compound & space group & system & functional & remark & highest Γ-point phonon frequency [1/cm] & observed \\
\hline
W$_{3}$Ni$_{2}$ & C2/m, monoclinic & - & HISS & without LO-TO splitting & 273 & - \\
Pb$_{5}$Sn$_{2}$S$_{5}$Se$_{2}$ & R3m, rhombohedral & - & DFT-r2SCAN & without LO-TO splitting & 235 & - \\
ZrNbAl$_{4}$ & F$\bar{4}$3m, cubic & (001) plane strained biaxially by +1% & PET-OMat-S (machine-learned potential) & without LO-TO splitting & 494 & - \\
ZnSnBi2 & I-42d & +1.5% uniaxial strain along [001] & DFT-r2SCAN & without LO-TO splitting & 169 & - \\
PbSi$_{4}$C$_{4}$Sn & P3m1, trigonal & using the GeSi$_{4}$C$_{4}$Sn cell parameters & DFT-r2SCAN & without LO-TO splitting & 923 & - \\
V$_{2}$TiSiC$_{4}$ & P3m1, trigonal & uniaxially strained by +0.75% along [0001] & DFT-PBEsol & without LO-TO splitting & 742 & - \\
InAl$_{2}$PAs$_{2}$ & Immm, orthorhombic & - & PET-OMat-S (machine-learned potential) & without LO-TO splitting & 262 & - \\
GST-124 (GeSb$_{2}$Te$_{4}$) & R3m, rhombohedral & [1$\bar{1}$00], [0001] shear strain component = +0.75% & r2SCAN+rVV10 & without LO-TO splitting & 186 & GeSb2Te4 (alloy, R-3m): highest zone-centre phonon = 172.5 cm⁻¹ (film, Raman scattering at 633 nm) \\
LiBa$_{2}$CuP$_{2}$ & P$\bar{6}$m2, hexagonal & - & PET-MAD-S 1.6+D3(BJ) (machine-learned potential) & without LO-TO splitting & 422 & - \\
ScCdGaAl & Pmmm, orthorhombic & - & DFT-r2SCAN & without LO-TO splitting & 292 & - \\
Hf2CrAuC & P4/mmm & at 4 GPa & DFT-r2SCAN & without LO-TO splitting & 797 & - \\
layered LiMoO$_{2}$ & R$\bar{3}$m, rhombohedral & 4 GPa & HSE12s & without LO-TO splitting & 712 & - \\
Ag$_{5}$In & P$\bar{6}$m2, hexagonal & - & PET-MAD-S 1.6 (machine-learned potential) & without LO-TO splitting & 161 & - \\
Ba$_{2}$Cr$_{2}$OSe$_{2}$F$_{2}$ & I4/mmm, tetragonal & - & DFT-r2SCAN & not the ground state; without LO-TO splitting & 360 & - \\
Cu2InGaTe4 & I-42m & - & PET-OMat-S (machine-learned potential) & without LO-TO splitting & 201 & - \\
TaNbPt$_{3}$ & Cmcm, orthorhombic & - & PET-OMAD-S (machine-learned potential) & without LO-TO splitting & 233 & - \\
TiNbRu & I4mm & - & DFT-r2SCAN & without LO-TO splitting & 314 & - \\
InGa$_{4}$PSb$_{4}$ & R3m, rhombohedral & - & DFT-r2SCAN & without LO-TO splitting & 315 & - \\
Cu$_{5}$InAl$_{4}$ & P4/mmm, tetragonal & - & DFT-PBEsol & without LO-TO splitting & 307 & - \\
Li$_{5}$InO$_{4}$ & P2/m, monoclinic & - & SevenNet-l3i5 (machine-learned potential) & without LO-TO splitting & 598 & - \\
Nb4Pd & Fmmm & - & PET-OMAD-S (machine-learned potential) & without LO-TO splitting & 205 & - \\
Ba$_{4}$Cd$_{2}$Sb$_{3}$P & Cm, monoclinic & - & DFT-r2SCAN & without LO-TO splitting & 226 & - \\
InGa5N6 & P3m1 & - & MACE-MPA-0+D3(BJ) (machine-learned potential) & without LO-TO splitting & 699 & - \\
plumbous oxide (PbO) & I4/m, tetragonal & - & DFT (LDA) & without LO-TO splitting & 504 & - \\
ScInN$_{2}$ & R3m, rhombohedral & uniaxially strained by +0.75% along [0001] & DFT-PBEsol & without LO-TO splitting & 583 & - \\
WMoRu$_{6}$ & P$\bar{6}$m2, hexagonal & - & PET-MAD-S 1.6 (machine-learned potential) & without LO-TO splitting & 250 & - \\
Sc$_{2}$Pb & P6$_{3}$/mmc, hexagonal & using the Sc$_{2}$Sn cell parameters & SevenNet-l3i5 (machine-learned potential) & without LO-TO splitting & 207 & - \\
PtRhIn$_{2}$ & P4/mmm, tetragonal & - & DFT-PBEsol & without LO-TO splitting & 192 & - \\
rutile germanium(IV) oxide & - & [001], [100] shear strain component = +4.5% & DFT-PBEsol & without LO-TO splitting & 819 & unstrained GeO2 (rutile, P42/mnm): highest zone-centre phonon = 870 cm⁻¹ (single crystal, nonpolarized backscattering Raman) \\
AlBN2 & Pmn21 & -0.5% biaxial strain in the (001) plane & DFT-r2SCAN & without LO-TO splitting & 1010 & - \\
Mn$_{7}$Al$_{2}$ & P$\bar{3}$m1, trigonal & - & PET-OMat-S (machine-learned potential) & without LO-TO splitting & 392 & - \\
dehydroxylated pyrophyllite (Al2Si4O11) & P-1 & - & SevenNet-0+D3(BJ) (machine-learned potential) & without LO-TO splitting & 1095 & - \\